GeSi5 (space group I-4m2) | PBEsol | bulk modulus: 90 GPa
CSi9 (space group Imm2) | GFN1-xTB (tight binding) | bulk modulus: 96 GPa
zinc-blende ZnSe (space group F-43m) | PBE | bulk modulus: 56 GPa; vs measured: bulk modulus 64.57 GPa
MnNi3F8 (space group P2/m) | PET-OMat-S (machine-learned potential) | bulk modulus: 101 GPa
IrNi3Si4 (space group R3) | MACE-MPA-0 (machine-learned potential) | bulk modulus: 195 GPa
Bi2O2S (space group I4/mmm) | PET-OMAD-S (machine-learned potential) (remark: doubtful: the cell is unstable against strain in DFT) | bulk modulus: 90 GPa
rock-salt SnSe (space group Fm-3m) | PBE | bulk modulus: 49 GPa; vs measured: SnSe (alpha-SnSe, GeS type, orthorhombic Pnma): bulk modulus 31.1 GPa (synchrotron powder XRD in DAC)
BaSe (space group Fm-3m), on the lattice of BaS | PBE+SOC | bulk modulus: 57 GPa; vs measured: unstrained BaSe (rock-salt, Fm-3m): bulk modulus 36 GPa
Hg6ZnS7 (space group I-4m2) | MACE-MPA-0 (machine-learned potential) | bulk modulus: 50 GPa
La2ScInO6 (space group P4/mmm) | MACE-MPA-0 (machine-learned potential) | bulk modulus: 156 GPa
In5NAs4 (space group R3m) | MACE-MPA-0 (machine-learned potential) | bulk modulus: 59 GPa
CoPtCu (space group I4mm) | EAM (force field) | bulk modulus: 173 GPa
B2 TiRu | LDA | bulk modulus: 249 GPa
LuIn3 (space group Pm-3m) | PBE | bulk modulus: 55 GPa
Ag (space group Fm-3m) | optB88-vdW | bulk modulus: 89 GPa; vs measured: bulk modulus 100 GPa (fcc)
NaLaSn2O6 (space group P4/mmm) | MACE-MPA-0 (machine-learned potential) | bulk modulus: 153 GPa
SnHfSi2O8 (space group Pmmm) | MACE-MPA-0 (machine-learned potential) | bulk modulus: 207 GPa
Ag4TeO5 (space group P-1) | SevenNet-l3i5 (machine-learned potential) | bulk modulus: 52 GPa
Al3PAsSb (space group Imm2) | PBE | bulk modulus: 64 GPa
VNiSi (space group F-43m) | PET-OMat-S (machine-learned potential) | bulk modulus: 158 GPa
Ag2CdGeSe4 (space group I-42m) | SevenNet-l3i5+D3(BJ) (machine-learned potential) | bulk modulus: 52 GPa
TaNbRu5Co (space group Immm) | PBE | bulk modulus: 267 GPa
Zr4C3N (space group Pm-3m) | PBEsol | bulk modulus: 245 GPa
Ti4CoAl7 (space group Imm2) | SevenNet-l3i5 (machine-learned potential) | bulk modulus: 121 GPa